compound; space group; case; method; remark; result; expt.
spinel CdMn₂O₄; -; -; r²SCAN+U; -; calculated smallest direct band-gap energy Eg,dir 1.60 eV; -
orthorhombic MnIrO₄; Cmmm; -; HSE06 hybrid DFT; -; calculated energy gap 0.00 eV; -
monoclinic Zn₂MnTa₂O₈; C2/c; -; r²SCAN+U; -; "density ρ 7.48 g/cm³; formation energy with respect to competing phases 8 meV atom⁻¹"; -
trigonal SrCa₂O₃; P-3m1; temperature: 300, mass of: Sr, mass: 137.3; Boltzmann equation in r²SCAN, with Sr's mass set to 137.3; -; "Tr(κph)/3 at T = 300 K from the phonon Boltzmann equation at the r2SCAN level, with one atomic species assigned a different mass 8.08 W m⁻¹ K⁻¹; r2SCAN Boltzmann-transport lattice thermal conductivity κl along the best-conducting direction at 300 K after mass substitution on one element 8.99 W m⁻¹ K⁻¹; lattice thermal conductivity along the least conductive direction at 300 K (BTE, r2SCAN, one element's atomic mass modified) 6.27 W m⁻¹ K⁻¹; r2SCAN-BTE phonon thermal conductivity anisotropy factor (highest/lowest direction) at 300 K after changing the atomic mass of one element 1.43; orientationally averaged lattice thermal conductivity κl at 300 K with monoisotopic elements and mass substitution on one species (Peierls–Boltzmann equation, r2SCAN) 8.16 W m⁻¹ K⁻¹; average frequency-normalised phonon broadening at 300 K from Boltzmann transport in r2SCAN with a modified mass for one element 2.09 %"; -
rhombohedral YOF; R-3m; -; HSE06 hybrid DFT; -; "HSE06 lattice thermal conductivity in the a direction at 300 K from the phonon BTE 7.04 W m⁻¹ K⁻¹; lattice thermal conductivity along the b axis at 300 K from the Boltzmann transport equation with HSE06 7.04 W m⁻¹ K⁻¹; HSE06 lattice thermal conductivity κ_lat in the c direction at 300 K from the phonon Boltzmann equation 4.61 W m⁻¹ K⁻¹; thermal-conductivity-weighted median phonon mean free path at 300 K from HSE06 BTE calculations 16.7 nm; average lattice thermal conductivity without isotope scattering at 300 K from the Boltzmann transport equation using HSE06 6.23 W m⁻¹ K⁻¹; four-phonon scattering fraction for heat-carrying phonons at 300 K (BTE, HSE06) 7.0 %"; -
LTO La₂NiO₄; -; -; r²SCAN+U; -; formation energy per atom -3.04 eV per atom; -
stannite CuZn₂InS₄; I-42m; -; HSE06 hybrid DFT; -; calculated smallest direct band-gap energy Eg,dir 2.04 eV; -
tetragonal Ba₂Pd₆As₅; I4/mmm; -; r2SCAN meta-GGA; -; V/N 21.2 A^3/atom; -
hexagonal SrGaGe; P6₃/mmc; -; isotropic Eliashberg theory in r²SCAN; -; r2SCAN superconducting transition temperature from isotropic Eliashberg theory 3.5 K; -
trigonal Hf₆CN₂; P-31m; -; the Boltzmann equation for a metal (on r²SCAN's electron-phonon coupling, with PBEsol's spin-orbit correction); -; "conduction-electron mean free path at 300 K calculated with r2SCAN plus any correction for spin-orbit interaction 2.7 nm; intrinsic (phonon-limited) resistivity ρe-ph at T = 300 K (r²SCAN plus SOC correction, if any) 57.13 μΩ cm; r2SCAN square-wire resistivity ρ (w = 8 nm, T = 300 K, any SOC correction included) 66.2 μΩ cm; τ_Drude (300 K, r2SCAN, SOC-corrected where applicable) 6.6 fs; ρ_max/ρ_min over directions (r2SCAN, SOC-corrected where applicable) 1.29; ρph(300 K) along the best-conducting direction (r2SCAN, SOC-corrected where applicable) 52.82 μΩ cm"; -
cubic Cu(NH₃)Cl; I2₁3; -; r2SCAN meta-GGA; -; V/N 12.2 A^3/atom; volume = 12.41 Å³/atom (146 K, diffraction)
trigonal Zr₂CoCuSn₂; P3m1; -; r2SCAN meta-GGA; -; "shear modulus μ 69 GPa; tensile modulus 173 GPa"; -
orthorhombic MnB₄; Pnnm; -; r²SCAN, with independent particles; -; "extinction coefficient κ of the film at a wavelength of 365 nm 2.22; refractive index n of the film at 365 nm 3.47"; -
trigonal TiNb₂C₃; P-3m1; -; r²SCAN+rVV10; -; "density ρ 6.88 g/cm³; formation energy with respect to competing phases 10 meV atom⁻¹; cohesion energy 7.73 eV per atom; DOS at the Fermi level 0.31 per eV per atom"; -
Mg4Zr3; I4/mmm; -; r2SCAN meta-GGA; the magnetic order is undecided; "maximum magnetic moment on an individual atom 0.55 μ_B; magnetization 0.04 T; absolute spin polarisation at the Fermi level 8 %; energy advantage of parallel spin alignment over the best alternative arrangement 2 meV per magnetic atom"; -
trigonal Ba₃CdTa₂O₉; P-3m1; -; r²SCANh, of the electrons alone, at long wavelengths; -; "double refraction 0.021; RI 2.049"; -
hexagonal TbCdGa; P-62m; -; Meep, on r²SCAN; -; "193 nm extinction ratio as a wire-grid polarizer 13.3 dB; 193 nm transmittance as a wire-grid polarizer 28 %"; -
orthorhombic YNiAg; Cmcm; -; r²SCAN, with independent particles; -; "extinction coefficient κ of the film at a wavelength of 193 nm 1.54; refractive index n of the film at 193 nm 1.16"; -
double perovskite Sr₂CuTeO₆; -; -; Boltzmann equation in r²SCAN+U; -; "proportion of κ_lat due to intermode phonon tunnelling at 300 K (Boltzmann transport, r²SCAN+U) 12.56 %; mean phonon Γ/ω (r2SCAN+U, 300 K) 4.0 %"; -
triclinic Al₂(C₈H₂₂N₂)(PO₄)₂F₂; P-1; element: O, site: O4; the Bethe-Salpeter equation for an X-ray absorption spectrum (on r²SCAN's bands); at one of O's 4 sites; Bethe–Salpeter O 1s photoabsorption cross section at the lowest-energy peak 2.67 Mb; -
monoclinic ZnZrNb₂O₈; P2; -; HSE06 hybrid DFT; -; calculated energy gap 4.86 eV; -
Sr7Pd5; C2/m; -; r²SCAN with the coupling to phonons; -; Sommerfeld constant from r2SCAN with any spin-orbit coupling correction included 15.92 mJ/(mol K²); -
cubic LuN; Fm-3m; -; r2SCAN meta-GGA; -; compression modulus 186 GPa; -
GaP; -; -; r²SCAN+rVV10; -; "pressure derivative of the average refractive index (dn/dP) -8.90 10⁻³ per GPa; maximum stress-optic coefficient 19.1 per TPa; maximum acousto-optic figure of merit M2 for longitudinal waves 16.89 10⁻¹⁵ s³/kg; max. Brillouin FOM (n⁷p²/ρv) 41.8 10⁻⁹ m² s/kg"; -
orthorhombic Ti₃Sn; -; -; DFT (PBEsol); -; formation energy per atom -0.34 eV per atom; -
hexagonal Ca₂Au₆Si₃; P-62m; -; r2SCAN meta-GGA; -; net magnetization 0.00 μB per atom; -
C14 NbMn₂; -; u: 5.7, j: 0.76, double counting: fixed, bands: r2scan, kelvin: 600, wavelength: 5000; r²SCAN+DMFT at 600 K with U = 5.7 eV, J = 0.76 eV and a fixed double counting, paramagnetic, from the conductivity under 0.5 eV; -; effective plasma frequency ωp from the DMFT optical spectral weight below 0.5 eV 4.57 eV; -
HgP2; P-3m1; -; r²SCAN+D4; -; net magnetization 0.00 μB per atom; -
monoclinic GaAl₂P₃; Cc; -; TASK; -; calculated difference between the minimum direct gap and the fundamental gap with the TASK functional 0.35 eV; -
Hf3CuSi3; C2/m; (20-1) surface; r2SCAN meta-GGA; -; electron work function 4.50 eV; -
MgCr2Se4; C2/m; -; r2SCAN meta-GGA; the magnetic order is undecided; "maximum magnetic moment on an individual atom 2.92 μ_B; magnetization 0.48 T; energy advantage of parallel spin alignment over the best alternative arrangement 0.0 meV per magnetic atom"; -
cubic Sc₃In; Pm-3m; -; r2SCAN meta-GGA; -; "maximum magnetic moment on an individual atom 0.48 μ_B; magnetization 0.24 T; energy advantage of parallel spin alignment over the best alternative arrangement 11 meV per magnetic atom"; Sc3In (P63/mmc): ordered moment = 0.066 μB (for Sc, magnetisation), net moment = 0.0338 μB/atom (extrapolated to 0 K, by magnetisation measurements)